r²SCAN+SOC predicts that the (10-10) surface of Ba2Pt3Zn6 (space group P-62m) (13.5 Å film) has a mean density of states in a window of roughly ±0.2 eV centred on EF of 0.410 states/eV per atom.
PBEsol gives Ge2P2PdSi (space group P1) a mean density of states in a window of roughly ±0.4 eV centred on EF of 0.132 states/eV per atom and a PdSi3P2–PdGe3P2 mixing energy (P1 endmembers as reference) of 12.14 meV/atom.
PBEsol gives a (1 0 0)-oriented Cu2MnPt surface (space group I4/mmm) (thickness t = 7.4 Å) a surface energy γ of 2.06 J/m^2.
PBEsol predicts that the (110) surface of CsVSe3 (space group C2221) (12.9 Å film) has a surface energy γ of 0.13 J/m^2.
PBEsol gives a neutral O monovacancy (V_O) (2-fold site) in BaTa2O6 (barium metatantalate) (space group P4/mmm) (36 atoms per supercell) (remark: doubtful: the moment doesn't fit the electron count, so bands are partly filled on this k-mesh) a total spin magnetic moment of the cell of 1.403 Bohr magnetons and a maximum spin magnetic moment on a single atom of 0.105 Bohr magnetons.
r²SCAN gives a (1 1 0)-oriented Ge2Mo2Si8W3 surface (space group C2/m) (thickness t = 7.8 Å) a mean nearest-neighbour (NN) spacing of 2.503 Å, a distance between the top and bottom atomic planes of the slab of 7.502 Å and a shortest interatomic distance of 2.362 Å.
r²SCAN+D4 gives Se on the P site (Se_P) in BaGaO8P2 (space group C2/m) (1/8 substitution) (remark: doubtful: the average over energy may be far from the value at the Fermi level itself, and can even change the other way) a mean density of states in a window of roughly ±0.4 eV centred on EF of 0.607 states/eV per atom.
EAM (force field) gives a (1 0 0)-oriented Ag4Cu surface (space group Cmcm) (thickness t = 7.9 Å) a surface energy γ of 0.96 J/m^2.
BEEF-vdW gives a (100) film of Al2GaLaPd (~9 Å thick ({100} of the parent tetragonal lattice), outermost Al replaced by In) a mean density of states in a window of roughly ±0.2 eV centred on EF of 0.728 states/eV per atom.
HSE06 predicts that a neutral In-on-Pt antisite (In_Pt) (8-fold site) in BaIn6Pt4 (space group P-6m2) (33-atom host supercell, chemical potentials taken from the elemental phases) (remark: doubtful: it includes the strain energy of another functional's geometry) has a ΔEf of 1.32 eV.
r²SCAN gives the (10-10) surface of MgYAl4 (space group P-3m1) (4.8 Å film) a calculated E_gap of 0.00 eV.
BLYP predicts that Sb on the Ir site (Sb_Ir) in F6IrZn (space group R-3) (1/4 substitution) has a calculated HOMO-LUMO gap of 0.000 eV.
LDA predicts that a neutral Cu vacancy (site 3 of 3) in Mg2ScCu9 (space group C2/m) (36-atom cell, from the pure elements) (remark: doubtful: it includes the strain energy of another functional's geometry) has a ΔEf of 1.26 eV.
PBEsol gives a (10-11)-oriented CuIn4Pt2 surface (space group R-3m) (thickness t = 11.0 Å) a mean density of states in a window of roughly ±0.2 eV centred on EF of 0.403 states/eV per atom.
HSE06 predicts that a neutral Co monovacancy (V_Co) in Al2CoTa (space group P4/mmm) (32 atoms per supercell) has a mean density of states in a window of roughly ±0.4 eV centred on EF of 0.282 states/eV per atom.
Measurements on MgGeO3 (Pbca) find an optical gap of 5.68 eV (polycrystal, 295 K, diffuse reflectance). HSE06 predicts that magnesium metagermanate ilmenite has a calculated widest gap in the density of states around EF of 5.789 eV and a calculated HOMO-LUMO gap of 5.789 eV.
As measured, Co (Fm-3m) has a volume of 11.13 Å³/atom (291 K, diffraction). PBEsol predicts that Co (space group P6/mmm) has an average volume per atom of 10.5 Å³ per atom.
LDA gives a (1 0 1)-oriented scheelite zirconium orthogermanate surface (thickness t = 4.4 Å) a valence band maximum below the vacuum level of 7.12 eV.
HSEsol gives CN2Sc6 (space group C2/m) a mean density of states in a window of roughly ±0.2 eV centred on EF of 0.445 states/eV per atom.
WC gives Ba12CaMgSr10 (space group C2/m) a mean density of states in a window of roughly ±0.4 eV centred on EF of 1.206 states/eV per atom.
r²SCAN predicts that Sc on the Mg site (Sc_Mg) in Ca2Cu4Mg (space group I4/mcm) (1/4 substitution) has a lattice parameter along the a axis of 7.474 Å, a lattice constant c of 10.31 Å, a mean dopant–neighbour distance over the 8 closest atoms of 2.890 Å and a ΔV/V (per-atom volumes) of 0.438 %.
HSE06 predicts that the (100) surface of Cs2PbCl2At2 (space group I4/mmm) (11.3 Å film) has a mean nearest-neighbour (NN) spacing of 3.147 Å, a distance between the top and bottom atomic planes of the slab of 8.931 Å and a shortest interatomic distance of 2.701 Å.
HSE06 gives a (0 0 1)-oriented Co4Ir surface (space group I4/mmm) (thickness t = 8.5 Å) (remark: doubtful: it includes the strain energy of another functional's geometry) a surface energy γ of 2.02 J/m^2.
PBEsol gives Sb on the Te site (Sb_Te) (site 2 of 4) in a sheet of MoTaTe4 (1/24 substitution) a work function φ of 4.84 eV.
SevenNet-l3i5 (machine-learned potential) predicts that a (1 0 0)-oriented Ca2N2Zn surface (space group I4/mmm) (thickness t = 3.6 Å) has a surface energy γ of 0.61 J/m^2.
HSE06 gives the neutral Sr self-interstitial (Sr_i) in Al2Au4Sr3 (space group C2/m) (27-atom host supercell, chemical potentials taken from the elemental phases) (remark: doubtful: it includes the strain energy of another functional's geometry) a ΔEf of 1.94 eV.
PBEsol gives Co2PdNi6 (space group C2/m) a wavenumber of the lowest-lying optical phonon at the Brillouin zone centre (negative if imaginary) of 122.9 1/cm.
r²SCAN gives a neutral Cd vacancy (site 3 of 5) in Cd5Hg2S6Se (space group Imm2) (28-atom cell, from the pure elements) a ΔEf of 4.54 eV.
AM05 predicts that Ta substituting for Ca in CaWO4 (space group C2/c) (1 in 4) (remark: doubtful: it includes the strain energy of another functional's geometry) has a substitution energy E_sub of 4.84 eV.
r²SCAN predicts that Cl substituting for N in w-BN (space group P63mc) (1 in 36) has a substitution energy E_sub of 13.66 eV.
r²SCAN predicts that P on the O site (P_O) (site 7 of 7) in CsHO7S2 (space group P-1) (1/28 substitution) has a total spin magnetic moment of the cell of 1 Bohr magnetons and a maximum spin magnetic moment on a single atom of 0.450 Bohr magnetons.
PBEsol gives the (100) surface of LuVO3 (space group Pnma) (11.1 Å film) (remark: doubtful: the result may have an error that comes from the set-up or the analysis) a maximum spin magnetic moment on a single atom of 1.521 Bohr magnetons.